Calculations on vacancy-ordered double perovskite cesium hexabromostannate(IV) with HSE06 yield a formation energy from the elements of -1.37 eV/atom.

With RPBE, we obtain for SmNbO4 in C2/c a formation energy from the elements of -2.98 eV/atom.

With PBE+D3, we obtain for tetragonal copper zinc tin selenide in I4̄2m a formation energy from the elements of -0.33 eV/atom. Measurements on Cu2ZnSnSe4 (I-4) find a formation enthalpy of -391.91 kJ/mol (298 K, calorimetry from elements).

With BEEF-vdW, with its ensemble's spread, we obtain for A15 Nb3Sn in Pm-3n a formation energy from the elements of -0.15 eV/atom. When NbSn0.3333 (alloy, Pm-3n) is measured, the formation enthalpy is -21.59 kJ/mol (298 K, Knudsen effusion mass spectrometry at high temperature).

Calculations on C15 HfV₂ with r2SCAN yield a formation energy from the elements of 0.03 eV/atom.

Calculations on Fe2Mo3O8 in P63mc with rev-vdW-DF2 yield a formation energy from the elements of -1.79 eV/atom.

Calculations on tetragonal Hf₂Au in I4/mmm with BEEF-vdW, with its ensemble's spread yield a formation energy from the elements of -0.40 eV/atom.

With revTPSS, we obtain for rutile GeO2 in P42/mnm a formation energy from the elements of -1.71 eV/atom. As measured, it has a formation enthalpy of -580.1 kJ/mol (298.15 K).

Calculations on hexagonal K₃SmGa₃B₁₂S₁₂I in P6₃22 with vdW-DF-cx yield a formation energy from the elements of -0.83 eV/atom.

With r²SCAN+D3, we obtain for common salt a formation energy from the elements of -2.17 eV/atom. Measurements on it find a formation enthalpy of -411.3 kJ/mol (cubic, 298 K).

With r²SCAN+D3, we obtain for orthorhombic LaRh in Cmcm a formation energy from the elements of -0.76 eV/atom. Measurements on it find a formation enthalpy of -113 kJ/mol (298 K, high temperature calorimetry).

Calculations on KV4O10 in Cmcm with BLYP (remark: it relaxed far from the starting structure) yield a formation energy from the elements of -2.50 eV/atom.

With PBEsol, we obtain for lacunar spinel GaV₄Se₈ in F4̄3m a formation energy from the elements of -0.75 eV/atom.

With r²SCAN0, we obtain for GaF3 in R-3c a formation energy from the elements of -3.03 eV/atom. Experiment gives it a formation enthalpy of -1160 kJ/mol, or -3.01 eV/atom (298 K, thermochemical tables).

Calculations on CsYCdSe3 in Cmcm with BLYP yield a formation energy from the elements of -1.43 eV/atom.

Calculations on cubic Tl₃TaS₄ in I4̄3m with PBE yield a formation energy from the elements of -0.69 eV/atom.

Calculations on triclinic Ba₆Al₄(B₆O₁₃)(B₆O₁₄)(BO₃)₂ in P1̄ with BLYP yield a formation energy from the elements of -2.90 eV/atom.

With LDA, we obtain for L12 Mn₃Ir in Pm3̄m a formation energy from the elements of -0.07 eV/atom.

Calculations on D019 YAl3 in P63/mmc with r2SCAN yield a formation energy from the elements of -0.47 eV/atom. Experiment gives YAl3 (P63/mmc) a formation enthalpy of -186 kJ/mol (give or take 0.019, at 298 K, by high-temperature Calvet calorimetry).

With revPBE+D3, we obtain for ZrCl4 in P2/c a formation energy from the elements of -1.92 eV/atom. As measured, it has a formation enthalpy of -981.8 kJ/mol.

With HSEsol, we obtain for fluorite-type praseodymium dihydride a formation energy from the elements of -0.76 eV/atom. Experiment gives it a formation enthalpy of -200 kJ/mol (single crystal, 298 K).

Calculations on Pd2Si in P-62m with HSE06+D3 yield a formation energy from the elements of -0.91 eV/atom. When it is measured, the formation enthalpy is -240.2 kJ/mol.

Calculations on Dy2S3 in Pnma with revPBE+D3 yield a formation energy from the elements of -2.26 eV/atom.

With PBE, we obtain for rock-salt lanthanum monophosphide in Fm3̄m a formation energy from the elements of -1.59 eV/atom. In the lab, it shows a formation enthalpy of -72.2 kcal/mol (NaCl type).

With HSE06, corrected for spin-orbit coupling, we obtain for tetragonal lead(II) titanate in P4mm a formation energy from the elements of -2.31 eV/atom. Experimentally, it has a formation enthalpy of -1194 kJ/mol (298 K, Kubaschewski's thermochemical tables).

Calculations on CeVO4 in I41/amd with PBE0 yield a formation energy from the elements of -3.19 eV/atom.

Calculations on α-tin(II) oxide with vdW-DF3-opt2 yield a formation energy from the elements of -1.43 eV/atom. As measured, it has a formation enthalpy of -285.8 kJ/mol (298 K).

Calculations on Cs3Nb2AsSe11 in Cc with BEEF-vdW yield a formation energy from the elements of -0.78 eV/atom.

Calculations on chromium germanium carbide MAX phase in P6₃/mmc with vdW-DF2 yield a formation energy from the elements of 0.11 eV/atom.

With r²SCAN+D4, we obtain for monoclinic silver orthovanadate in C2/c a formation energy from the elements of -1.28 eV/atom.

Calculations on cubic Cs₂KMnF₆ in Fm3̄m with PBE+U yield a formation energy from the elements of -3.00 eV/atom.

With HSE06+D3, we obtain for aluminium nitride a formation energy from the elements of -1.59 eV/atom. When it is measured, the formation enthalpy is -318.4 kJ/mol (wurtzite, 300 K).